Hf2B3 in Cmcm
functional: LDA
mean atomic volume: 10.6 Å^3/atom

Hf5Ge4 in Pnma
functional: revTPSS
mean atomic volume: 18.2 Å^3/atom

K2MnF8 in Pnma
functional: r2SCAN+rVV10
mean atomic volume: 12.9 Å^3/atom

chalcopyrite AgGaSe2
functional: r2SCAN
mean atomic volume: 24.9 Å^3/atom
experiment: volume = 24.42 Å³/atom (diffraction)

KS2O3 in Cc
functional: r2SCAN+rVV10
mean atomic volume: 17.5 Å^3/atom
experiment: volume = 18.19 Å³/atom (diffraction)

Co4Pd3 in R-3m, no spin
functional: r2SCAN
mean atomic volume: 12.3 Å^3/atom

BaUO3 in Pnma
functional: r2SCAN
mean atomic volume: 17.2 Å^3/atom

Ca4Bi6O13 in Amm2
functional: r2SCAN
mean atomic volume: 16.3 Å^3/atom

chalcopyrite LiInSe2
functional: r2SCAN+rVV10
mean atomic volume: 25.8 Å^3/atom

LiWCl6 in R3
functional: r2SCAN
mean atomic volume: 25.0 Å^3/atom
experiment: volume = 24.23 Å³/atom (293 K, diffraction)

Al(OH)3 in P212121
functional: HSE06
mean atomic volume: 6.7 Å^3/atom
experiment: Al(OH)3 (P21/c): volume = 7.54 Å³/atom (diffraction)

Ta5GaB2 in I4/mcm
functional: r2SCAN
mean atomic volume: 14.3 Å^3/atom

Na2BaSi2O6 in P2_1
functional: r2SCAN
mean atomic volume: 14.1 Å^3/atom
experiment: volume = 14.02 Å³/atom (diffraction)

Pt8Si2P in C2/m
functional: r2SCAN
mean atomic volume: 14.9 Å^3/atom

CaInF5 in C2/c
functional: r2SCAN
mean atomic volume: 16.1 Å^3/atom

MgCd2ZnTe4 in I-4
functional: HSE06
mean atomic volume: 33.4 Å^3/atom

In7Ga24BN32 in P-43m
functional: r2SCANh
mean atomic volume: 11.9 Å^3/atom

Na2Au3Bi5 in Cmc2_1
functional: r2SCAN+rVV10
mean atomic volume: 26.2 Å^3/atom

PbTi2O6 in Pbcn
functional: HSE06
mean atomic volume: 11.1 Å^3/atom

YWO4Br in P-1
functional: HSE06
mean atomic volume: 18.1 Å^3/atom

Mg8Al in C2/m
functional: r2SCAN+rVV10
mean atomic volume: 21.6 Å^3/atom

Y16Si31P in Fmm2
functional: PBEsol
mean atomic volume: 18.7 Å^3/atom

Y2Pt3Cu in P6_3/mmc
functional: r2SCAN
mean atomic volume: 18.1 Å^3/atom

Fe8Al3 in C2/m
functional: r2SCAN
mean atomic volume: 12.3 Å^3/atom

RbCuMnSe2 in I-4m2
functional: r2SCAN+rVV10
mean atomic volume: 23.4 Å^3/atom

In4HfSe8 in R3m
functional: r2SCAN+rVV10
mean atomic volume: 26.5 Å^3/atom

RbTlO in C2/m
functional: optB86b-vdW
mean atomic volume: 25.3 Å^3/atom

Ca3V4O13 in C2/c
functional: r2SCAN
mean atomic volume: 14.3 Å^3/atom

Nb3AlC2 in P6_3/mmc
functional: LDA
mean atomic volume: 13.0 Å^3/atom

Mn6Si2B in P-62m
functional: r2SCAN
mean atomic volume: 11.9 Å^3/atom

YMgAu in P-62m
functional: r2SCAN
mean atomic volume: 22.6 Å^3/atom

ZnAlSbTe in Pmm2
functional: r2SCAN
mean atomic volume: 29.1 Å^3/atom